formula, space group, experimental value, theory, remark, cell volume per atom [A^3/atom]
monoclinic SrAsH, P2_1/m, -, r2SCAN, -, 22.4
orthorhombic W-Ag compound WAg, Cmme, -, r2SCAN, -, 16.5
orthorhombic HfCoSi (hafnium cobalt silicide), Pnma, -, PBEsol, -, 14.0
orthorhombic Ta-Cu compound Ta2Cu, Fmmm, -, r2SCAN, -, 16.0
monoclinic InPd7Sb2As2, C2/m, -, PET-OMAD-S (machine-learned potential), -, 19.0
Zr8Ga4B3C, R-3m, -, PET-OMAD-S (machine-learned potential), -, 17.1
beta-lutetium pyrosilicate, -, "volume 12.51 Å³/atom (293 K, diffraction)", r2SCAN, -, 12.6
orthorhombic Y-Zn-Ga compound Y4ZnGa3, Imm2, -, PBEsol, -, 23.1
La3Zn2, I4/mmm, -, r2SCAN+rVV10, -, 27.9
tetragonal LaRhGe (lanthanum rhodium germanide), I4_1md, -, PET-OMAD-S (machine-learned potential), doubtful: it relaxed to a cell whose proportions differ from the given one's by over 8%, 21.8
LiScTe2, Pnnm, -, r2SCAN, -, 25.7
trigonal RhGe4 (rhodium germanide), P3_121, -, r2SCAN, -, 17.5